rhombohedral Al9BaSr2 (R-3m); DFT-r2SCAN (remark: metallic, and in good metals electrons carry most of the heat); bulk over shear modulus 1.54; longitudinal sound speed 5.49 km/s; transverse sound speed 3.24 km/s; mean sound speed 3.59 km/s; Debye temperature 378 K; minimum lattice thermal conductivity 0.83 W/(m K)
trigonal ordered CdTe0.2Se0.8 (P3m1); r²SCAN+rVV10; bulk over shear modulus 3.72; longitudinal sound speed 3.50 km/s; transverse sound speed 1.56 km/s; mean sound speed 1.76 km/s; Debye temperature 169 K; minimum lattice thermal conductivity 0.39 W/(m K)
rhombohedral tungsten disulphide; r²SCAN+rVV10; bulk over shear modulus 1.43; longitudinal sound speed 3.92 km/s; transverse sound speed 2.36 km/s; mean sound speed 2.61 km/s; Debye temperature 296 K; minimum lattice thermal conductivity 0.70 W/(m K); vs lab value: WS2 (2M (monoclinic, 1T' layers), C2/m): Debye temperature 206.7 K (powder, calorimetric, heat capacity)
CaCuSi2 (P21/m); DFT-r2SCAN (remark: metallic, and in good metals electrons carry most of the heat); bulk over shear modulus 1.45; longitudinal sound speed 6.58 km/s; transverse sound speed 3.94 km/s; mean sound speed 4.36 km/s; Debye temperature 499 K; minimum lattice thermal conductivity 1.2 W/(m K)
triclinic CuEr2Ge4O12 (P-1); DFT-r2SCAN; bulk over shear modulus 2.24; longitudinal sound speed 5.26 km/s; transverse sound speed 2.78 km/s; mean sound speed 3.11 km/s; Debye temperature 394 K; minimum lattice thermal conductivity 1.1 W/(m K)
tetragonal Mn2Pd9Zn (P4/mmm); DFT-r2SCAN (remark: metallic, and in good metals electrons carry most of the heat); bulk over shear modulus 3.31; longitudinal sound speed 4.65 km/s; transverse sound speed 2.16 km/s; mean sound speed 2.43 km/s; Debye temperature 295 K; minimum lattice thermal conductivity 0.83 W/(m K)
cubic Al2CoS4 (Fd-3m); DFT-r2SCAN; bulk over shear modulus 1.91; longitudinal sound speed 7.00 km/s; transverse sound speed 3.89 km/s; mean sound speed 4.33 km/s; Debye temperature 495 K; minimum lattice thermal conductivity 1.2 W/(m K)
monoclinic neodymium niobate (NdNbO4) (C2/c); DFT-r2SCAN; bulk over shear modulus 2.55; longitudinal sound speed 5.53 km/s; transverse sound speed 2.80 km/s; mean sound speed 3.14 km/s; Debye temperature 394 K; minimum lattice thermal conductivity 1.1 W/(m K)
hexagonal AuP2PdSr2 (P-6m2); DFT-r2SCAN (remark: metallic, and in good metals electrons carry most of the heat); bulk over shear modulus 1.92; longitudinal sound speed 4.41 km/s; transverse sound speed 2.45 km/s; mean sound speed 2.72 km/s; Debye temperature 287 K; minimum lattice thermal conductivity 0.65 W/(m K)
monoclinic CH4LiO3P (P2_1/c); r²SCAN+rVV10; bulk over shear modulus 2.31; longitudinal sound speed 4.26 km/s; transverse sound speed 2.23 km/s; mean sound speed 2.49 km/s; Debye temperature 349 K; minimum lattice thermal conductivity 1.1 W/(m K)
tetragonal In5Y4Zr (P4/mmm); DFT-r2SCAN (remark: metallic, and in good metals electrons carry most of the heat); bulk over shear modulus 2.33; longitudinal sound speed 3.99 km/s; transverse sound speed 2.09 km/s; mean sound speed 2.33 km/s; Debye temperature 237 K; minimum lattice thermal conductivity 0.53 W/(m K)
rhombohedral PtRh2Y (R-3m); DFT-r2SCAN (remark: metallic, and in good metals electrons carry most of the heat); bulk over shear modulus 2.51; longitudinal sound speed 4.94 km/s; transverse sound speed 2.52 km/s; mean sound speed 2.83 km/s; Debye temperature 324 K; minimum lattice thermal conductivity 0.83 W/(m K)
trigonal AgAlBaF6 (P312); DFT-r2SCAN; bulk over shear modulus 4.10; longitudinal sound speed 4.17 km/s; transverse sound speed 1.79 km/s; mean sound speed 2.02 km/s; Debye temperature 238 K; minimum lattice thermal conductivity 0.67 W/(m K)
monoclinic CoGe4Ir2 (C2/m); DFT-r2SCAN (remark: metallic, and in good metals electrons carry most of the heat); bulk over shear modulus 2.60; longitudinal sound speed 4.39 km/s; transverse sound speed 2.22 km/s; mean sound speed 2.49 km/s; Debye temperature 292 K; minimum lattice thermal conductivity 0.76 W/(m K)
monoclinic Sc(HPO4)(H2PO4)·H2O (P2_1/c); DFT-r2SCAN; bulk over shear modulus 1.34; longitudinal sound speed 4.83 km/s; transverse sound speed 2.95 km/s; mean sound speed 3.26 km/s; Debye temperature 445 K; minimum lattice thermal conductivity 1.3 W/(m K)
YTaSi (P4/nmm); DFT-r2SCAN (remark: metallic, and in good metals electrons carry most of the heat); bulk over shear modulus 1.82; longitudinal sound speed 4.95 km/s; transverse sound speed 2.79 km/s; mean sound speed 3.10 km/s; Debye temperature 336 K; minimum lattice thermal conductivity 0.78 W/(m K)
BaPdBi (P63/mmc); r²SCAN+rVV10 (remark: metallic, and in good metals electrons carry most of the heat); bulk over shear modulus 2.88; longitudinal sound speed 3.06 km/s; transverse sound speed 1.49 km/s; mean sound speed 1.67 km/s; Debye temperature 158 K; minimum lattice thermal conductivity 0.34 W/(m K)
monoclinic BaF8Mn2Zn (P2/m); r²SCAN+U; bulk over shear modulus 3.14; longitudinal sound speed 4.15 km/s; transverse sound speed 1.96 km/s; mean sound speed 2.21 km/s; Debye temperature 269 K; minimum lattice thermal conductivity 0.76 W/(m K)
cubic Ni2Np (Fd-3m); DFT-r2SCAN (remark: metallic, and in good metals electrons carry most of the heat); bulk over shear modulus 2.58; longitudinal sound speed 3.89 km/s; transverse sound speed 1.97 km/s; mean sound speed 2.20 km/s; Debye temperature 267 K; minimum lattice thermal conductivity 0.72 W/(m K)
tetragonal AuCa2Cu3Ge4 (P-4m2); DFT-r2SCAN (remark: metallic, and in good metals electrons carry most of the heat); bulk over shear modulus 3.03; longitudinal sound speed 4.23 km/s; transverse sound speed 2.03 km/s; mean sound speed 2.28 km/s; Debye temperature 259 K; minimum lattice thermal conductivity 0.67 W/(m K)
tetragonal CuMnPt2 (P4/mmm); DFT-r2SCAN (remark: metallic, and in good metals electrons carry most of the heat); bulk over shear modulus 2.73; longitudinal sound speed 4.38 km/s; transverse sound speed 2.17 km/s; mean sound speed 2.44 km/s; Debye temperature 301 K; minimum lattice thermal conductivity 0.83 W/(m K)
monoclinic C3H5CuIN3S (P2_1/c); r²SCAN+rVV10; bulk over shear modulus 2.88; longitudinal sound speed 2.83 km/s; transverse sound speed 1.38 km/s; mean sound speed 1.55 km/s; Debye temperature 195 K; minimum lattice thermal conductivity 0.56 W/(m K)
AgMnVO4 (Pnma); r²SCAN+U; bulk over shear modulus 2.96; longitudinal sound speed 5.35 km/s; transverse sound speed 2.58 km/s; mean sound speed 2.90 km/s; Debye temperature 372 K; minimum lattice thermal conductivity 1.1 W/(m K)
tetragonal BaHf2O7Zn2 (I4/mmm); DFT-r2SCAN; bulk over shear modulus 2.34; longitudinal sound speed 5.73 km/s; transverse sound speed 2.99 km/s; mean sound speed 3.34 km/s; Debye temperature 426 K; minimum lattice thermal conductivity 1.2 W/(m K)
orthorhombic CuPbS3Y (Pnma); DFT-r2SCAN; bulk over shear modulus 1.93; longitudinal sound speed 4.16 km/s; transverse sound speed 2.30 km/s; mean sound speed 2.57 km/s; Debye temperature 273 K; minimum lattice thermal conductivity 0.63 W/(m K)
tetragonal NSc2SnZr (P4/mmm); DFT-r2SCAN (remark: metallic, and in good metals electrons carry most of the heat); bulk over shear modulus 2.35; longitudinal sound speed 5.84 km/s; transverse sound speed 3.04 km/s; mean sound speed 3.41 km/s; Debye temperature 388 K; minimum lattice thermal conductivity 0.97 W/(m K)
Ag5Si2S7 (Cc); DFT-r2SCAN (remark: metallic, and in good metals electrons carry most of the heat); bulk over shear modulus 5.25; longitudinal sound speed 3.83 km/s; transverse sound speed 1.49 km/s; mean sound speed 1.69 km/s; Debye temperature 182 K; minimum lattice thermal conductivity 0.49 W/(m K)
orthorhombic MgPt4ScSi2 (Amm2); DFT-r2SCAN (remark: metallic, and in good metals electrons carry most of the heat); bulk over shear modulus 2.68; longitudinal sound speed 4.66 km/s; transverse sound speed 2.33 km/s; mean sound speed 2.61 km/s; Debye temperature 310 K; minimum lattice thermal conductivity 0.83 W/(m K)
rhombohedral Ba2ClCuO2 (R-3m); DFT-r2SCAN; bulk over shear modulus 3.03; longitudinal sound speed 3.89 km/s; transverse sound speed 1.86 km/s; mean sound speed 2.09 km/s; Debye temperature 213 K; minimum lattice thermal conductivity 0.49 W/(m K)
monoclinic CuPtTe4 (P2/m); r²SCAN+rVV10 (remark: metallic, and in good metals electrons carry most of the heat); bulk over shear modulus 1.71; longitudinal sound speed 3.25 km/s; transverse sound speed 1.86 km/s; mean sound speed 2.07 km/s; Debye temperature 213 K; minimum lattice thermal conductivity 0.46 W/(m K)
orthorhombic RhRu5Ti6 (Immm); DFT-r2SCAN (remark: metallic, and in good metals electrons carry most of the heat); bulk over shear modulus 2.04; longitudinal sound speed 6.61 km/s; transverse sound speed 3.60 km/s; mean sound speed 4.01 km/s; Debye temperature 491 K; minimum lattice thermal conductivity 1.3 W/(m K)
Nb3FeB7 (Cmcm); DFT-r2SCAN (remark: metallic, and in good metals electrons carry most of the heat); bulk over shear modulus 1.39; longitudinal sound speed 9.17 km/s; transverse sound speed 5.56 km/s; mean sound speed 6.14 km/s; Debye temperature 878 K; minimum lattice thermal conductivity 2.6 W/(m K)